Computed values

We ran HISS on a (110)-oriented film of Mg2Sc2MnS6 (approximately 10 Å thick, indexed in the unit cell of the ordered structure) and found that its calculated band gap is 2.88 eV. We ran r2SCAN+rVV10 on a (0 0 1)-oriented surface of FeCo4Ni7 (space group P-1, no. 2) (12.0 Å thick layer) and found that its calculated band gap is 0.00 eV. When SnSe (space group P2_1/m, no. 11) is calculated with DFT (LDA), the calculated band gap is 0.16 eV. In the lab, SnSe (B29, Pnma) shows a band gap of 0.88 eV. When a (1 1 0)-oriented surface of Cs2NaFeCl6 double perovskite (space group Fm-3m, no. 225) (14.5 Å thick layer) is calculated with DFT-HSE06, the calculated band gap is 2.79 eV. As measured, Cs2NaFeCl6 (Fm-3m) has an optical gap of 2.48 eV (at 90 K, by optical absorption, on a single crystal).